Simulation summary

Formula; Symmetry; Method; Result; measured
orthorhombic N1 Si1 Ta3; No. 63; Eliashberg theory (on r²SCAN's linear response, with PBEsol's spin-orbit correction); "Sommerfeld coefficient γ in r2SCAN, with any correction for spin-orbit coupling 5.64 mJ/(mol K²); superconducting temperature by anisotropic Eliashberg theory in r2SCAN, with any correction for spin-orbit coupling 2.2 K; electron-phonon coupling λ 0.55; superconducting temperature by isotropic Eliashberg theory 2.2 K; spread of the superconducting gap over the Fermi surface in r2SCAN, with any correction for spin-orbit coupling 39 %; London penetration depth without defects 71 nm"; -
Ag2Se; Pnma; r²SCAN+rVV10; volume 20.0 Å³/atom; Ag2Se (P212121): volume 19.86 Å³/atom (290 K, diffraction)